Computed values

With DFT (PBEsol), we obtain for Mg2HfZrO6 (P4/mmm) (remark: doubtful) an orientationally averaged electronic relative permittivity εr,∞ of 5.109 and a direction-averaged n(0) of 2.260. Calculations on barium titanium lead oxide (Ba₂TiPbO₆) (Fm3̄m, No. 225) with HSE06 hybrid DFT yield a calculated Eg (direct) of 2.975 eV. With SCAN, we obtain for lithium vanadium niobium oxide (Li₂VNbO₆) (R3̄, No. 148) (remark: doubtful: it includes the strain energy of another functional's geometry) a formation energy from the elements of -2.66 eV atom⁻¹. Calculations on SiS2 (P21/c) (+1.5% biaxial strain in the (100) plane) with PET-OMAD-S+D3(BJ) (machine-learned potential) (remark: without LO-TO splitting) yield a highest Γ-point phonon frequency of 593 cm⁻¹. In the lab, unstrained SiS2 (bulk chain structure of edge-sharing tetrahedra, Ibam) shows a highest zone-centre phonon of 630 cm⁻¹ (Raman). With PET-OMat-S (machine-learned potential), we obtain for Y₂Au₂MgSn intermetallic (P3m1, No. 156) a formation energy from the elements of -0.70 eV atom⁻¹. With PET-OMAD-S (machine-learned potential), we obtain for tantalum vanadium sulfide (TaVS₅) (Pm, No. 6) a volume per atom of 20.9 Å³ per atom. Calculations on IrRh₂Sn intermetallic (I4/mmm, No. 139) (under uniaxial strain of +1.2% in the [001] direction) with MACE-MPA-0 (machine-learned potential) yield a volume per atom of 15.4 Å³ per atom. With SevenNet-l3i5 (machine-learned potential), we obtain for barium ruthenium niobium oxide (Ba₂RuNbO₆) (Fm3̄m, No. 225) a volume per atom of 13.9 Å³ per atom. Calculations on Ti2TaCo6Al3 (Pmm2) (+1.5% biaxial strain in the (001) plane, other dimensions held) with DFT (PBEsol) yield a density of states within about 0.4 eV of the Fermi energy of 0.766 states/eV per atom, a spin polarization near the Fermi level of -0.80 %, a max. atomic spin moment ms of 0.388 μB, an energy relative to the unstrained structure of 7.323 meV atom⁻¹ and an average of the two in-plane principal stresses (tension taken as positive) of 5.959 GPa. With PET-OMAD-S+D3(BJ) (machine-learned potential), we obtain for Al4 S2 Se1 Te1 (P3m1, No. 156) a lowest Γ-point phonon frequency excluding acoustic modes (imaginary reported as negative) of 27.87 cm⁻¹. Calculations on Al1 B1 N3 Y1 (P3m1, No. 156) with DFT (PBE) yield a hole effective mass (harmonic mean over directions) of 0.815 mₑ. With PBE0, we obtain for barium silver tin selenide (BaAg₂SnSe₄) (I222, No. 23) (under uniaxial strain of -3% in the [001] direction) a calculated energy band gap of 1.37 eV. In experiments on unstrained BaAg2SnSe4 (I222), the band gap is 1.42 eV (298 K, diffuse reflectance). Calculations on Ge1 Ni2 Ru2 Si1 (P3m1, No. 156) with PET-OMat-S (machine-learned potential) yield a lowest Γ-point phonon frequency excluding acoustic modes (imaginary reported as negative) of 137.3 cm⁻¹. With PET-OMat-S (machine-learned potential), we obtain for Mo₃Ru₅ intermetallic (Pmm2, No. 25) (remark: without LO-TO splitting) a highest Γ-point phonon frequency of 223 cm⁻¹. With rev-vdW-DF2, we obtain for ordered TiS₀.₅Se₁.₅ (P3m1, No. 156) a bulk modulus B0 of 41 GPa. With PET-OMat-S (machine-learned potential), we obtain for RuCo₃ intermetallic (C2/m, No. 12) a formation energy from the elements of 0.15 eV atom⁻¹. With PET-OMAD-S+D3(BJ) (machine-learned potential), we obtain for Hf1 S2 Se2 Sn1 (Pm, No. 6) (under uniaxial strain of +2% in the [001] direction) a volume per atom of 22.4 Å³ per atom. Calculations on titanium bismuth oxide (Ti₈BiO₇) (Cmmm, No. 65) ((001) biaxial strain, ε = +1.2%) with DFT (PBE) yield a net magnetization of 0.04 μB/atom. Calculations on samarium cobalt oxide (Sm₂CoO₄) (Cmce, No. 64) with PBE+U (remark: 4f levels left out) yield a calculated lowest unoccupied minus highest occupied band energy on the Brillouin-zone sampling grid (can exceed the band gap, 0 if smaller than 0.1 eV) of 2.35 eV. Calculations on 4H-germanium (P6₃/mmc, No. 194) with PET-OMAD-S (machine-learned potential) yield a c44 of 36.48 GPa. With HSE06@PBE, we obtain for GeSiO4 (Imm2) (at 5 GPa) a calculated energy band gap of 6.23 eV. Calculations on manganese mercury sulfide (MnHgS₂) (P3m1, No. 156) with r2SCAN meta-GGA (remark: not the ground state) yield a calculated energy band gap of 0.23 eV. With DFT-LDA, we obtain for lead aluminum niobium oxide (Pb₂AlNbO₆) (P4/mmm, No. 123) ((001) biaxial strain, ε = +1%) (remark: doubtful) an average electron effective mass of 0.41 mₑ. Calculations on Cd1 Ge2 O7 Sn1 (C2, No. 5) (under uniaxial strain of +2% in the [100] direction) with r2SCAN meta-GGA yield a volume per atom of 13.0 Å³ per atom. With DFT (PBEsol), we obtain for Ca3ZrCAs2 (P-6m2) a formation energy from the elements of -0.55 eV atom⁻¹. Calculations on Ru₅Ga₃ intermetallic (Cmmm, No. 65) with DFT (PBEsol) (remark: doubtful: it includes the strain energy of another functional's geometry) yield a formation energy from the elements of -0.11 eV atom⁻¹. With DFT (PBE), we obtain for As3 Mo4 P2 W1 (Cm, No. 8) ((010) biaxial strain, ε = +1%) a volume per atom of 15.8 Å³ per atom. With AM05, we obtain for a sheet of Bi2Sb2S3Te2Se (remark: doubtful) an electron affinity χ of 4.18 eV. Calculations on C1 N2 Se1 Sr6 (P4/mmm, No. 123) (lattice parameters set to Sr₆CN₂Te values) with DFT (PBE) yield a calculated energy band gap of 0.00 eV. With MACE-MPA-0 (machine-learned potential), we obtain for Bi2RuFeO6 (R3) (+1.2% uniaxial strain along [0001]) an energy relative to the unstrained structure of 0.479 meV atom⁻¹ and an axial stress under uniaxial loading (tensile positive) of 1.015 GPa. With HSE06@PBE, we obtain for osmium germanide (OsGe) (P2₁3, No. 198) (+1.6% biaxial strain in (111), no Poisson relaxation) a calculated Eg (direct) of 0.839 eV. With PET-OMat-S (machine-learned potential), we obtain for antifluorite sodium sulfide (Fm3̄m, No. 225) ((001) biaxial strain, ε = +1.6%) a volume per atom of 24.1 Å³ per atom. Measurements on unstrained Na2S (Fm-3m) find a volume of 23.39 Å³/atom (diffraction).